DFT results

At the r2SCAN meta-GGA level, K3Mg2CdF9 (space group P-3m1) shows a calculated Eg of 6.29 eV.
At the HSE06@PBE level, the (0001) facet of alpha-gallium sesquioxide (space group R-3c) (6.7 Å thin film) shows a calculated Eg of 4.85 eV. As measured, bulk Ga2O3 (α, corundum, R-3c) has a band gap of 5.1 eV.
At the WC level, cubic perovskite lead(II) titanate shows a calculated Eg of 1.62 eV.
At the PBEsol+D3(BJ) level, zinc-blende indium monophosphide (space group F-43m) shows a calculated Eg of 0.35 eV. When InP (F-43m) is measured, the band gap is 1.35 eV (cubic (-43m)).
According to HSE06@PBE, a two-dimensional crystal of BiSbTe3 (space group P21/m) (layer number N = 1) has a calculated Eg of 1.26 eV.
According to DFT-LDA, the (100) facet of Si2CGe (space group Pmn21) (5.1 Å thin film) has a calculated Eg of 0.00 eV.
According to HSE06 hybrid DFT, the (111) surface of L12 Pd3Sn (space group Pm-3m) (13.8 Å film) has a calculated Eg of 0.00 eV.
At the GGA-PBE level, Cr3S4-type tricobalt tetraselenide shows a calculated Eg of 0.00 eV.
According to GGA-PBE, the (10-10) surface of ZnNiTe2 (space group P-3m1) (11.0 Å film) has a calculated Eg of 0.00 eV.
According to WC, ZrGeTe (space group P4/nmm) has a calculated Eg of 0.00 eV. In the lab, it shows a band gap of 0 eV (tetragonal ZrSiS-type (PbFCl-type), metallic, no gap).
At the HSEsol level, a (11-20) surface slab of InGaNAs (thickness t ≈ 7 Å (ordered-cell indices)) shows a calculated Eg of 0.41 eV.
According to r2SCAN meta-GGA, a two-dimensional crystal of α-germanium(II) selenide (2-layer stack) has a calculated Eg of 1.22 eV. In experiments on GeSe (Pnma), the band gap is 1.26 eV (nanostructure, 4 layers, diffuse reflectance).
According to PBE0@PBE, the (11-20) facet of 2H-carborundum (space group P63mc) (9.3 Å film with H-terminated surfaces) has a calculated Eg of 4.50 eV. In experiments on bulk SiC (2H, P63mc), the band gap is 3.2 eV.
According to GW (G₀W₀@PBE), alpha-PbO2-type germanium(IV) oxide has a calculated Eg of 3.79 eV. When GeO2 (amorphous) is measured, the optical gap is 5.63 eV.
According to HSE06@PBE, the (010) facet of InGaPAs (space group Cm) (4.1 Å thin film) has a calculated Eg of 2.29 eV.
At the DFT-LDA level, W2Mo2S5Se3 (space group Cm) shows a calculated Eg of 0.87 eV.
At the HSE06@PBE level, the (001) facet of carobbiite (potassium fluoride) (10.6 Å thin film) shows a calculated Eg of 7.16 eV. In experiments on bulk KF (rock-salt, Fm-3m), the band gap is 11.0 eV (approximate).
According to HSE06@PBE, Cd3F2Br3Cl (space group Fmm2) has a calculated Eg of 3.02 eV.
At the HSE06 hybrid DFT level, rhombohedral indium(II) selenide shows a calculated Eg of 1.03 eV. Experimentally, InSe (R3m) has a band gap of 1.35 eV (at an unstated temperature, from exciton peaks in transmission).
At the GGA-PBEsol level, Zn2SnGeO6 (space group Ima2) shows a calculated Eg of 1.69 eV.
According to DFT-LDA, the (110) facet of FePtGa2 (space group P4/mmm) (4.2 Å thin film) (remark: doubtful) has a calculated Eg of 0.00 eV.
According to r2SCAN meta-GGA, GaAlSbAs (space group Pm) has a calculated Eg of 0.42 eV.
At the rev-vdW-DF2 level, a (311) film of Au (about 9 Å thick, with Ag for the outermost Au) shows a calculated Eg of 0.00 eV.
According to GGA-PBEsol, tetragonal strontium titanium trioxide has a calculated Eg of 1.92 eV. Experimentally, it has a band gap of 3.26 eV (perovskite, single crystal, 3 K, optical absorption).